Computed values

Task: estimate the r2SCAN result for RuTlO4 (space group P42/mmc).
Answer: largest local moment 0.66 μB, magnetization 0.00 T, absolute DOS spin polarization at EF 0.00 % and FM stabilisation energy against the most favourable competing order -45 meV per magnetic atom

Q: What does r²SCAN+rVV10 give for Cu2O6Se (space group C2) (remark: the magnetic order is undecided)?
A: The largest local moment is 0.08 μB, the magnetization is 0.04 T, the absolute DOS spin polarization at EF is 55 % and the FM stabilisation energy against the most favourable competing order is 1 meV per magnetic atom.

Task: estimate the r²SCAN+rVV10 result for Fe2HfSe4 (space group P-1).
Answer: largest local moment 3.17 μB and magnetization 0.01 T

Task: estimate the r2SCAN result for MnSrF6 (space group R-3) (remark: the magnetic order is undecided).
Answer: largest local moment 2.43 μB, magnetization 0.36 T and FM stabilisation energy against the most favourable competing order 0.0 meV per magnetic atom

Q: What does r2SCAN give for Ba2IrHO3 (space group Immm)?
A: The largest local moment is 0.20 μB, the magnetization is 0.00 T, the absolute DOS spin polarization at EF is 0.00 % and the FM stabilisation energy against the most favourable competing order is -6 meV per magnetic atom.

In experiments on Fe2SrOS2 (Pmmn), the ordered moment is 3.3 μB (for Fe, 10 K, neutron powder diffraction).
Task: estimate the r2SCAN result for Fe2SrOS2 (space group Pmmn).
Answer: largest local moment 2.93 μB, magnetization 0.00 T and FM stabilisation energy against the most favourable competing order -78 meV per magnetic atom

Q: What does r²SCAN+rVV10 give for Bi15Mn7Ca38N15 (space group C2/m)?
A: The largest local moment is 3.79 μB, the magnetization is 0.00 T and the FM stabilisation energy against the most favourable competing order is -103 meV per magnetic atom.

Task: estimate the r²SCAN+U result for V3YSr8O16 (space group I4/m).
Answer: largest local moment 0.77 μB, magnetization 0.00 T and FM stabilisation energy against the most favourable competing order -63 meV per magnetic atom

Q: What does r²SCAN+U+rVV10 give for Ni2Fe6O15Te2 (space group R32)?
A: The largest local moment is 3.88 μB, the magnetization is 0.00 T and the FM stabilisation energy against the most favourable competing order is -192 meV per magnetic atom.

Task: estimate the r2SCAN result for MnVLu2C3 (space group Cm).
Answer: largest local moment 2.16 μB, magnetization 0.00 T, absolute DOS spin polarization at EF 0.00 % and FM stabilisation energy against the most favourable competing order -36 meV per magnetic atom

Task: estimate the r2SCAN result for cubic VSrO3 (space group Pm-3m).
Answer: largest local moment 0.82 μB, magnetization 0.21 T, absolute DOS spin polarization at EF 99 % and FM stabilisation energy against the most favourable competing order 4 meV per magnetic atom

Task: estimate the r²SCAN+rVV10 result for Mn2CoS3 (space group I-42d).
Answer: largest local moment 4.05 μB, magnetization 0.20 T and FM stabilisation energy against the most favourable competing order -246 meV per magnetic atom

Task: estimate the r2SCAN result for MnZr3N5 (space group P21/m).
Answer: largest local moment 3.30 μB, magnetization 0.00 T and FM stabilisation energy against the most favourable competing order -57 meV per magnetic atom

Task: estimate the PBEsol result for CrNa2N2 (space group Ibam) (remark: the magnetic order is undecided).
Answer: largest local moment 0.29 μB, magnetization 0.08 T, absolute DOS spin polarization at EF 85 % and FM stabilisation energy against the most favourable competing order 0.0 meV per magnetic atom

Task: estimate the r2SCAN result for Fe3B2 (space group P4/mbm).
Answer: largest local moment 2.68 μB, magnetization 1.90 T, absolute DOS spin polarization at EF 32 % and FM stabilisation energy against the most favourable competing order 126 meV per magnetic atom

Task: estimate the r²SCAN+U result for FeInHf2O6 (space group Pca21).
Answer: largest local moment 3.29 μB, magnetization 0.00 T and FM stabilisation energy against the most favourable competing order -73 meV per magnetic atom